DFT results

With r2SCAN meta-GGA, we obtain for RbOH [Amm2] an average volume per atom of 16 A^3/atom. With r2SCAN with independent particles and HSE06's gap, where absorption reaches 1 per μm, we obtain for KZnP [P63/mmc] (gap: HSE06, wavelength: 589, thickness: 500) an optical absorption edge taken at α = 1 μm⁻¹ of 1.72 eV. With r2SCAN meta-GGA, we obtain for NaY2C [P-3m1] an average volume per atom of 26 A^3/atom. When SrSi (Cmcm) is measured, the density is 3.49 g/cm³ (X-ray). Calculations on CrB-type SrSi [Cmcm] with GGA-PBE yield a ρ_calc of 3.46 g/cc, a signed distance to the hull of all other phases (positive above) of -69 meV/atom, a cohesive energy of 3.56 eV/atom and a Fermi-level density of states of 0.36 per eV per atom. With r2SCAN meta-GGA, we obtain for Rb8LaFe [Cmcm] a ρ_calc of 1.96 g/cc, a signed distance to the hull of all other phases (positive above) of 109 meV/atom, a cohesive energy of 1.35 eV/atom and a Fermi-level density of states of 0.81 per eV per atom. With HSE06 hybrid DFT, we obtain for MgH2 [Fd-3m] a calculated electronic band gap of 5.5 eV. With r2SCAN+rVV10, we obtain for Na2RuNbO6 [R-3] a ρ_calc of 4.53 g/cc, a signed distance to the hull of all other phases (positive above) of 7 meV/atom and a cohesive energy of 5.38 eV/atom. When LiMnAs (P4/nmm) is measured, the ordered moment is 3.72 μB (for Mn, at 1.6 K, by neutron diffraction, on a powder). With HSE06 hybrid DFT, we obtain for LiMnAs [P4/nmm] a largest atom-resolved magnetic moment of 4.16 Bohr magnetons, a magnetization of 0.00 T and an E(lowest non-FM order) − E(FM) of -417 meV per magnetic atom. Calculations on BaCrSe3 [P63/mmc] with r2SCAN meta-GGA yield a net magnetization of 0.0 Bohr magnetons per atom. With an optimally tuned hybrid (PBE-based, with a spin-orbit correction), we obtain for BaAlH5 [Pna21] a calculated energy difference ΔEg between the smallest direct and fundamental band gaps using the optimally tuned (OT) hybrid of 0.15 eV. Calculations on TlCuF3 [I4/mcm] with r2SCAN meta-GGA yield a net magnetization of 0.0 Bohr magnetons per atom. Calculations on HfNi5 [P6/mmm] with r2SCAN meta-GGA yield a ρ_calc of 10.57 g/cc, a signed distance to the hull of all other phases (positive above) of 67 meV/atom, a cohesive energy of 5.20 eV/atom and a Fermi-level density of states of 0.78 per eV per atom. As measured, NaPF6 (Fm-3m) has a density of 2.369 g/cm³ (298 K). Calculations on NaPF6 [I4/m] with r2SCAN meta-GGA yield a ρ_calc of 2.48 g/cc, a signed distance to the hull of all other phases (positive above) of 6 meV/atom and a cohesive energy of 4.17 eV/atom. With HSEsol, we obtain for RbAgHgTe2 [Cccm] a calculated electronic band gap of 1.3 eV. Calculations on MgHgSiS4 [I-4] with DD-RSH-CAM with spin-orbit coupling yield a calculated DD-RSH-CAM minimum direct gap minus fundamental gap of 0.44 eV. With r2SCAN+rVV10, we obtain for BiCuSeCl2 [Cmc21] a net magnetization of 0.0 Bohr magnetons per atom.